Simulation summary

Formula & Symmetry & experiment & Functional & Volume [Å³ per atom] \\
\hline
Fe6NiPd5 & Immm & - & r2SCAN meta-GGA & 13.3 \\
CeCr$_{2}$B$_{6}$ (cerium chromium boride) & Immm, no. 71 & volume 9.40 Å³/atom (diffraction) & r2SCAN meta-GGA & 9.2 \\
Ba2MgIr2Ga & Ibam & - & r2SCAN meta-GGA & 25.3 \\
RbPbGaF$_{6}$ (rubidium lead gallium fluoride) & P312, no. 149 & - & r2SCAN meta-GGA & 19.2 \\
Mg-Co-Rh-Al compound MgCoRhAl & F$\bar{4}$3m, no. 216 & - & r2SCAN meta-GGA & 13.4 \\
BaSrCuO$_{4}$ (barium strontium copper oxide) & I4mm, no. 107 & - & r2SCAN meta-GGA & 13.9 \\
C$_{8}$F$_{8}$ & I4$_{1}$/a, no. 88 & volume 12.62 Å³/atom (125 K, diffraction) & r2SCAN+rVV10 & 11.8 \\
FeP$_{3}$ (iron phosphide) & Im$\bar{3}$, no. 204 & - & r2SCAN meta-GGA & 14.7 \\
Sc5SeS4 & Immm & - & r2SCAN meta-GGA & 18.2 \\
C15H22N2 & P21 & - & r2SCAN+rVV10 & 8.4 \\
Y$_{3}$Sb$_{2}$As & I4/mmm, no. 139 & - & r2SCAN+rVV10 & 27.9 \\
Rh$_{3}$SbTe & Pmc2$_{1}$, no. 26 & - & r2SCAN meta-GGA & 19.4 \\
Ba-Pt-Ag compound Ba$_{8}$Pt$_{2}$Ag$_{3}$ & C2/m, no. 12 & - & r2SCAN meta-GGA & 45.2 \\
BaBe$_{2}$MnF$_{8}$ (barium beryllium manganese fluoride) & C2/m, no. 12 & - & r2SCAN+U & 14.1 \\
Te2Se & Cmcm & - & r2SCAN+rVV10 & 33.0 \\
Fe$_{5}$Si$_{3}$O$_{12}$ & Cc, no. 9 & Fe5Si3O12 (Ia-3d): volume 10.06 Å³/atom (diffraction) & r2SCAN+U & 10.1 \\